According to r2SCAN, for the best-conducting or the mean polarisation, Li7Zn5Ge3 (P3m1) (remark: above a zero of ε1 at 0.83 eV that is too damped to count) has an energy of the lowest plasmon for the best-conducting or the mean polarisation of 13.62 eV.
At the r2SCAN+rVV10 level, Ba2TiPoO6 (Fm-3m) shows a density of 7.12 g/cm³, an energy above competing phases of 16 meV/atom and a cohesive energy of 5.63 eV/atom.
At the r2SCAN+rVV10 level, Bi2MgTe4 (R-3m) shows a mean electron mass of 0.24 electron masses.
According to DFT-r2SCAN, Ti5CoGa4 (P4/mmm) has a net moment of 0.1 μB per atom.
At the DFT-r2SCAN level, Hf6PtAl2 (P-62m) shows an energy of formation of -0.5 eV per atom.
At the DFT-r2SCAN level, Mg6AuPb2 (P-62m) shows a volume of 23 Å³ per atom.
According to DFT-r2SCAN, 1T-PtTe2 has a volume of 26 Å³ per atom. In experiments on it, the volume is 24.43 Å³/atom (diffraction).
At the DFT-PBE level, Bi2CdS4 (Fd-3m) shows a density of 5.67 g/cm³, an energy above competing phases of 18 meV/atom and a cohesive energy of 3.00 eV/atom.
At the r2SCAN+rVV10 level, Ge2TeSe (P63mc) shows an energy of formation of -0.1 eV per atom.
According to DFT-r2SCAN, Hf2TaN4 (I4/mmm) has a volume of 12 Å³ per atom.
At the r2SCAN+rVV10, for the best-conducting or the mean polarisation level, SnTaSe2 (P-6m2) (remark: above a zero of ε1 at 1.55 eV that is too damped to count) shows an energy of the lowest plasmon for the best-conducting or the mean polarisation of 20.07 eV.
At the an independent-particle absorption spectrum (r2SCAN+rVV10, shifted to HSE06's gap) level, CsGaSe2-mC16 shows a birefringence at 589 nm of 0.151, a refractive index at 589 nm of 2.22 and a calculated height of the onset of absorption above the band gap of 0.21 eV.
At the DFT-HSE06 level, Sr2Y2P3H (R-3m) shows a calculated least direct gap of 1.52 eV, a density of 3.81 g/cm³ and an energy above competing phases of 74 meV/atom.
According to DFT-HSE06, Pb2YSbO6 (Fm-3m) has a calculated band gap of 3.6 eV.
According to DFT-r2SCAN, LuSiB3O8 (P21/c) has an energy of formation of -3.0 eV per atom.
At the vdW-DF-cx level, BaPb2Cl6 (P31m) shows a net moment of 0.0 μB per atom.
According to PBEsol, with the gap widened to HSE06's, KSmTe2 (R-3m) (carriers: both) (remark: 4f levels left out) has an electronic permittivity with the gap widened to HSE06's of 6.4 and a static permittivity with the gap widened to HSE06's of 16.8.
According to r2SCAN+rVV10, Li6SiAs (P4/mmm) has an energy of formation of -0.5 eV per atom.
At the r2SCAN+rVV10 with independent particles and HSE06's gap, at long wavelengths level, GeS (C2/m) shows a long-wave birefringence by independent particles of 0.221 and a long-wave refractive index by independent particles of 2.74. As measured, GeS (Pnma) has a refractive index of 3.48 (at 589 nm).
According to r2SCAN+D4, SiNF (Pca21) has an energy of formation of -2.2 eV per atom.
At the DFT-HSE06 level, CaSnTe2 (P4/mmm) shows a calculated least direct gap of 0.50 eV.
At the DFT-r2SCAN level, YTiGeH (I4/mmm) shows a density of 5.44 g/cm³, an energy above competing phases of 14 meV/atom, a cohesive energy of 4.57 eV/atom and a states at Fermi level of 0.24 per eV per atom.
At the DFT-r2SCAN level, spinel CuRh2S4 shows a width of the hyperbolic range of photon energy of 0.00 eV, a chroma C* of 7, a lightness L* of 71, a redness a* of 1, a yellowness b* of -7 and a least plasma energy over polarisations of 1.88 eV.
At the DFT-r2SCAN level, TlAgS (Pnma) shows a mean electron mass of 0.36 electron masses.